Q: What does SOGGA11 give for Sn3GeC4 (Amm2)?
A: The maximum zone-centre phonon frequency ω$_{max}$ of the modelled cell is 724.4 cm⁻¹ and the ΔH$_{mix}$ relative to GeC (P42/mnm) and SnC (P42/mnm) is 44.42 meV per atom.

Experimentally, Lu2O3 (I213) has a volume of 14.02 Å³/atom (diffraction).
Task: estimate the MACE-MPA-0+D3(BJ) (machine-learned potential) result for lutetium(III) oxide (Lu$_2$O$_3$) (Pnma, #62).
Answer: volume 11.7 Å³ per atom